Computed values

compound & symmetry & case & experiment & method & remark & result \\
\hline
NbSiC2 & P63mc & neutral O interstitial, 32-atom cell, from the pure elements & - & SCAN & doubtful: it includes the strain energy of another functional's geometry & defect formation energy -1.48 eV \\
HfZrO4 & C2/m & - & - & PBEsol & - & lattice constant a 11.28 Å; lattice constant b 3.987 Å; lattice constant c 7.975 Å \\
Ag$_{2}$TaSbO$_{6}$ & R$\bar{3}$ & - & - & PBE & - & static permittivity 29.6 \\
P-AuBr & - & two-dimensional structure, 4-layer stack & - & r2SCAN+D3(BJ) & - & mean electron mass 0.68 m_e \\
m-HfO$_{2}$(001) & - & t$_{film}$ = 10.3 Å & bulk HfO2 (monoclinic, P21/c): band gap = 5.8 eV & PBEsol & - & computed band gap 3.75 eV \\
Li$_{2}$PdO$_{2}$ & Immm & neutral palladium vacancy defect (VPd), cell size N$_{atoms}$ = 45 & - & revPBE & doubtful: the moment doesn't fit the electron count, so bands are partly filled on this k-mesh & computed widest gap near the Fermi level 1.010 eV; computed gap between filled and empty levels 0.000 eV \\
TaNbVN$_{3}$ & Amm2 & - & - & PET-OMAD-S (machine-learned potential) & - & energy of formation -1.32 eV/atom \\
HfNi$_{2}$Si$_{2}$(100) & I4/mmm & t$_{film}$ = 5.6 Å & - & WC & - & density of states within about 0.2 eV of the Fermi level 0.742 states/eV per atom \\
SnPt$_{3}$S$_{4}$Se$_{4}$ & P2/m & sulfur-site chlorine (ClS) (site 2 of 2), x_Cl = 12.5% & - & rVV10 & doubtful & net spin moment of the cell 0.128 μB; largest spin moment on one atom 0.050 μB \\
VAg$_{3}$ & Pm$\bar{3}$m & - & - & LDA (VWN) & - & net moment 0.85 μB/atom \\
Ti$_{3}$MoN$_{2}$(010) & Imm2 & t$_{film}$ = 4.1 Å & - & PBEsol & - & density of states within about 0.2 eV of the Fermi level 0.989 states/eV per atom \\
cubic CsCdCl3 & Pm-3m & - & a = 5.2 Å (diffraction); CsCdCl3 (P63/mmc): density = 3.96 g/cm³ (single crystal, measured density) & PBE & - & lattice constant a 5.327 Å; density 3.864 g/cm³; mean distance to the nearest neighbour 2.884 Å; mean distance from Cd to its 6 nearest neighbours 2.663 Å \\
La$_{4}$Pt$_{4}$BiSb$_{3}$ & P$\bar{4}$3m & - & - & r²SCAN & - & bulk modulus 89 GPa \\
CdZn2S3 & P3m1 & Sb substituting for Cd, 1 in 4 & - & PBEsol & - & substitution energy 2.68 eV \\
Fe$_{2}$PtPd(100) & I4/mmm & t$_{film}$ = 5.7 Å & - & r2SCAN+rVV10 & - & computed band gap 0.00 eV \\
LiCaMg$_{2}$ & P4/mmm & - & - & PBE & - & density of states within about 0.4 eV of the Fermi level 0.618 states/eV per atom \\
TiSiO$_{4}$ & P2 & neutral oxygen vacancy defect (VO) (site 6 of 6), relative to the pure elements, supercell of 36 atoms & - & MACE-MPA-0 (machine-learned potential) & - & defect formation energy 5.54 eV \\
Rb4HCl3 & P4/mmm & (110) surface, 6.5 Å film & - & PBE & - & electron affinity 0.84 eV \\
diamond cubic Si & Fd-3m & (111) surface, 19.0 Å film, hydrogen-capped & - & PBEsol & - & ionization energy 4.65 eV \\
ordered CoGe$_{0.5}$Si$_{0.5}$(100) & P2$_{1}$ & t$_{film}$ = 4.5 Å & - & LDA & doubtful: it includes the strain energy of another functional's geometry & surface energy 1.89 J/m2 \\
HfNbGa4 & Pmmm & Ta substituting for Nb, 1 in 6 & - & PBE & - & substitution energy 0.43 eV \\
IrSn$_{2}$ & Fm$\bar{3}$m & tin-site antimony (SbSn), x_Sb = 12.5% & - & PBE & - & density of states within about 0.4 eV of the Fermi level 0.325 states/eV per atom \\
La4S3OTe2 & C222 & - & - & PBEsol & - & density 5.579 g/cm³; mean distance to the nearest neighbour 2.758 Å; lattice constant a 6.294 Å; lattice constant b 13.74 Å; lattice constant c 6.352 Å; mean distance from O to its 4 nearest neighbours 2.465 Å \\
CaBi2 & Cmcm & (001) surface, 6.8 Å film & - & PBEsol & - & surface energy 0.71 J/m2 \\